Calculated properties

formula & symmetry & case & functional & remark & result & experiment \\
\hline
Th3N4 & R-3m & - & HSE06 & - & calculated smallest valence-to-conduction band separation at the same k-point 2.84 eV; calculated electronic band gap E$_{g}$ with SOC included 2.27 eV; mass per unit volume 10.63 g/cm3; energy relative to competing phases -284 meV atom⁻¹ & band gap 1.7 eV, density 10.5 g/cm³ (rhombohedral, theoretical (full) density) \\
Ni$_{4}$P$_{3}$S$_{5}$ & R3 & - & r2SCAN & the magnetic order is undecided & max. atomic moment 0.81 Bohr magnetons; magnetization 0.07 T; magnitude of the spin polarisation P at the Fermi energy 28 %; lowest energy among non-FM spin configurations, referenced to FM -28 meV per magnetic atom & - \\
wurtzite GaAs & P63mc & - & r2SCAN & - & bulk modulus B$_{0}$ 72 GPa & GaAs (phase not stated): bulk modulus 78.4 GPa (single crystal, 77.4 K, from single-crystal elastic constants) \\
La2Zn5Sn & Cmcm & - & r2SCAN, for the best-conducting or the mean polarisation & above a zero of ε1 at 1.09 eV that is too damped to count & first plasmon energy E$_{p}$ (best-conducting or mean polarisation) 12.70 eV & - \\
AlCd$_{4}$Y$_{5}$(111) slab & P4/mmm & - & r2SCAN & - & γ$_{surf}$ 1.2 J/m^2 & - \\
Bi$_{2}$O$_{6}$W & Aea2 & - & r2SCAN with independent particles and HSE06's gap, at long wavelengths & - & long-wavelength birefringence in the independent-particle approximation 0.054; index of refraction n(λ → ∞) at the independent-particle level 2.30 & - \\
chalcopyrite As$_{2}$BeSn & I-42d & - & r2SCAN+rVV10 & - & mass per unit volume 5.23 g/cm3; energy relative to competing phases -77 meV atom⁻¹; cohesive energy E$_{c}$ 3.61 eV atom⁻¹ & - \\
Bi$_{3}$Cl$_{4}$GdO$_{4}$ & P4mm & temperature: 300 & Boltzmann equation in r2SCAN+U+rVV10 & without scattering by spins & average lattice thermal conductivity at 300 K from the Boltzmann transport equation with r2SCAN+U 3.31 W/m·K; lattice thermal conductivity along the least conductive direction at 300 K (dispersion-corrected r2SCAN+U) 0.91 W/m·K; κ$_{L}$,max/κ$_{L}$,min at 300 K from the r²SCAN+U phonon BTE 4.97 & - \\
In$_{2}$Mg$_{2}$Se$_{5}$ & P-3m1 & - & rev-vdW-DF2 & - & net magnetic moment μ 0.0 μB per atom & - \\
MgNi4O8 & R-3m & - & r2SCAN+U, quasi-harmonic to first order & - & thermal expansion coefficient along the a axis at 300 K (r2SCAN+U) 5.2 10⁻⁶/K; r2SCAN+U linear CTE along b at 300 K 5.2 10⁻⁶/K; α$_{c}$ (300 K, r²SCAN+U) 9.8 10⁻⁶/K & - \\
LaYO2(O2) & Cm & - & r2SCAN0 & - & atomic volume 14 Å³ per atom & - \\
arsenopyrite-type RhSb$_{2}$ & - & - & r2SCAN & - & net magnetic moment μ 0.0 μB per atom & - \\